First-principles data

When HfTa4C5 in C2/m is calculated with PET-MAD-S 1.6 (machine-learned potential) (remark: without LO-TO splitting), the top zone-centre optical mode is 629 cm-1.

When LaPb2 in P6/mmm is calculated with r2SCAN (remark: without LO-TO splitting), the top zone-centre optical mode is 86 cm-1.

When a sheet of Ga3TeSeS is calculated with r2SCAN, the conduction band minimum below the vacuum level is 3.70 eV.

In experiments on InGaO3 (P63/mmc), the volume is 11.42 Å³/atom (diffraction). We ran SevenNet-0 (machine-learned potential) on rhombohedral InGaO₃ in #167 and found that its average volume per atom is 11.3 Å³/atom.

We ran PET-OMat-S (machine-learned potential) on cubic ZnFe₂Se₄ in #227 (remark: not the ground state; without LO-TO splitting) and found that its top zone-centre optical mode is 266 cm-1.

We ran SevenNet-l3i5 (machine-learned potential) on NbZrGe2O8 in P-4m2 (at 6 GPa) and found that its average volume per atom is 10.6 Å³/atom.

When tetragonal LaYFe₂O₆ in #123 is calculated with PBE, the average volume per atom is 11.2 Å³/atom.

Experimentally, Ge (Fd-3m) has a shear modulus of 54.5 GPa (isotropic aggregate from single-crystal elastic data), a Young's modulus of 131.6 GPa (isotropic aggregate from single-crystal elastic constants), a Poisson's ratio of 0.207 (isotropic average of measured elastic constants), a longitudinal speed of sound of 5400 m/s (low frequency) and a transverse speed of sound of 3.18 km/s (298 K, quasi-isotropic). We ran PET-OMat-S (machine-learned potential) on Ge-II and found that its VRH shear modulus G is 48.31 GPa, its VRH Young's modulus is 117.5 GPa, its ΔE (vs. Cmcm phase) is 174.6 meV per atom, its Voigt-Reuss-Hill Poisson ratio ν_VRH is 0.216, its aggregate compressional wave velocity VP is 4.626 km/s and its vt (polycrystal) is 2.784 km/s.

When tetragonal ordered Ge₀.₅Si₂.₅N₄ in #82 (+1.5% biaxial strain in the (001) plane) is calculated with PBE, the electron band mass is 0.77 mₑ.

We ran PBEsol on trigonal Y₃Sc₂InN₆ in #156 and found that its VRH shear modulus G is 117.6 GPa, its VRH Young's modulus is 290.6 GPa, its elastic stiffness constant C11 is 352.4 GPa, its elastic stiffness constant C12 is 105.1 GPa and its elastic stiffness constant C13 is 94.74 GPa.

When trigonal Hf₃Zr₂S₃Se₇ in #156 is calculated with r2SCAN+D3(BJ), the electron band mass is 0.55 mₑ.

When trigonal Sc₃YIn₂Ga₃As₉ in #157 is calculated with MACE-MPA-0 (machine-learned potential), the elastic stiffness constant C44 is 24.79 GPa.